Computed values

## Be2Cd4SeTe5 (P3m1, no. 156)
DFT (PBEsol) results
remark: without LO-TO splitting
highest zone-center phonon frequency: 513 cm-1

## ZnCd5Se2Te4 (P3m1, no. 156)
PET-OMat-S (machine-learned potential) results
remark: without LO-TO splitting
highest zone-center phonon frequency: 179 cm-1

## ScGaZnO4 (R3m, no. 160)
DFT (PBEsol) results
remark: without LO-TO splitting
highest zone-center phonon frequency: 647 cm-1

## Ta2Pb (I4/mmm, no. 139), -3.6% isotropic strain within the (110) plane
DFT (PBEsol) results
remark: without LO-TO splitting
highest zone-center phonon frequency: 187 cm-1

## Sc2Ru3In (Cmmm, no. 65)
PET-MAD-S 1.6 (machine-learned potential) results
remark: without LO-TO splitting
highest zone-center phonon frequency: 257 cm-1

## Y3As2Bi (P-3m1, no. 164), +1.6% biaxial strain parallel to (0001), zero out-of-plane strain
r2SCAN meta-GGA results
remark: without LO-TO splitting
highest zone-center phonon frequency: 196 cm-1

## MoNi (Pmma, no. 51), shear strain of +2.25% between the [001] and [100] directions
DFT (PBEsol) results
remark: without LO-TO splitting
highest zone-center phonon frequency: 262 cm-1

## Ca3Mg2Cu2As4 (P-3m1, no. 164)
r2SCAN meta-GGA results
remark: without LO-TO splitting
highest zone-center phonon frequency: 306 cm-1

## Pb2Cd2S3Se (R-3m, no. 166), shear strain of +1.2% between the [1-100] and [0001] directions
r2SCAN meta-GGA results
remark: without LO-TO splitting
highest zone-center phonon frequency: 251 cm-1

## ε1-Cu3Ge, -0.5% [001] uniaxial strain
MACE-MPA-0 (machine-learned potential) results
remark: without LO-TO splitting
highest zone-center phonon frequency: 210 cm-1

## CaReF6 (R-3), -1% biaxial strain in the (11-20) plane
DFT (PBEsol) results
remark: without LO-TO splitting
highest zone-center phonon frequency: 656 cm-1

## KCoO2 (P4/nmm, no. 129)
HSE06 hybrid DFT results
remark: not the ground state; without LO-TO splitting
highest zone-center phonon frequency: 811 cm-1

## HfSn2S3Se3 (P3m1)
rVV10 results
remark: without LO-TO splitting
highest zone-center phonon frequency: 308 cm-1

## Ag3InSb2 (I4/mmm, no. 139)
r2SCAN meta-GGA results
remark: without LO-TO splitting
highest zone-center phonon frequency: 168 cm-1

## RhCu2 (P-3m1, no. 164)
PET-MAD-S 1.6 (machine-learned potential) results
remark: without LO-TO splitting
highest zone-center phonon frequency: 232 cm-1

## Li2MgZnAs2 (P-4m2)
DFT (PBEsol) results
remark: without LO-TO splitting
highest zone-center phonon frequency: 407 cm-1

## FrKTiCl6 (F-43m, no. 216)
DFT (PBEsol) results
remark: without LO-TO splitting
highest zone-center phonon frequency: 326 cm-1

## NiAs-type MgSe (P63/mmc)
DFT (PBEsol) results
remark: without LO-TO splitting
highest zone-center phonon frequency: 368 cm-1

## CdI2-type SiS2, 1.5 GPa
r2SCAN+D3(BJ) results
remark: without LO-TO splitting
highest zone-center phonon frequency: 583 cm-1
measured: SiS2 (bulk chain structure of edge-sharing tetrahedra, Ibam) at ambient pressure: highest zone-centre phonon 630 cm⁻¹ (Raman)

## MAX-phase Ti2AlN, -1% isotropic strain within the (0001) plane
r2SCAN meta-GGA results
remark: without LO-TO splitting
highest zone-center phonon frequency: 614 cm-1

## MnP-type NiGe
DFT (PBEsol) results
remark: without LO-TO splitting
highest zone-center phonon frequency: 279 cm-1

## Be4ZnSe5 (R3m)
r2SCAN meta-GGA results
remark: without LO-TO splitting
highest zone-center phonon frequency: 565 cm-1

## TiO2 (C2/m, no. 12)
DFT (PBEsol) results
remark: without LO-TO splitting
highest zone-center phonon frequency: 789 cm-1
measured: TiO2 (rutile, P42/mnm): highest zone-centre phonon 826 cm⁻¹ (Raman)

## Cu2ZrAs2 (P-3m1, no. 164)
r2SCAN meta-GGA results
remark: without LO-TO splitting
highest zone-center phonon frequency: 231 cm-1